## indium monophosphide
GW (G0W0 from PBE) results
calculated band gap: 1.21 eV
lab value: band gap 1.42 eV (Varshni fit to 0 K)

## Li₂Se₂V (P4̄m2), [001]–[100] shear strain: +2.25%
PBEsol results
calculated band gap: 0.00 eV

## ordered Hf₀.₇₅Zr₀.₂₅O₂ (P4̄m2), ε_biax = -0.75% in the (100) plane
PBE0@PBE results
calculated band gap: 7.06 eV

## Ge₂O₆SbV (Amm2)
PBE results
calculated band gap: 1.58 eV

## ordered In₀.₈Al₀.₂As (I4̄)
PW91 results
calculated band gap: 0.00 eV

## CdZn3Se4 (Pm)
PBE0@PBE results
calculated band gap: 2.79 eV
lab value: CdZn3Se4 (alloy, F-43m): band gap 2.46 eV (film, 15 K, photoluminescence)

## ClCu₂F (P4/mmm), at p = 4 GPa
AM05 results
calculated band gap: 0.00 eV

## ordered Al₀.₅Ga₀.₅N (P3m1), (112̄0)-plane biaxial strain: -3%, cell clamped out of plane
GW (G0W0 from PBE) results
calculated band gap: 4.79 eV

## O₅Sb₂Sn₂ (P3̄m1), at the lattice parameters of Ge₂Sb₂O₅
r2SCAN+rVV10 results
calculated band gap: 0.00 eV

## cubic perovskite potassium metaniobate
GW (G0W0 from PBE) results
calculated band gap: 2.49 eV

## LiPtIn2 (Fm-3m)
SCAN results
calculated band gap: 0.00 eV

## Bi2Te2Se, sheet, +1.6% biaxial strain in its plane
r2SCAN+D3(BJ) results
calculated band gap: 1.02 eV

## lanthanum oxytelluride (I4/mmm), (001)-plane biaxial strain: +2%, cell clamped out of plane
PBE results
calculated band gap: 1.98 eV

## Mg₂O₃Zn (Immm), (001)-plane biaxial strain: +4.5%, cell clamped out of plane
PBEsol results
calculated band gap: 2.30 eV

## GeN₈Si₄Ti (F4̄3m)
revPBE results
calculated band gap: 3.13 eV

## B4 magnesium monoxide
GW (G0W0 from PBEsol) results
calculated band gap: 5.69 eV
lab value: MgO (Fm-3m): band gap 7.77 eV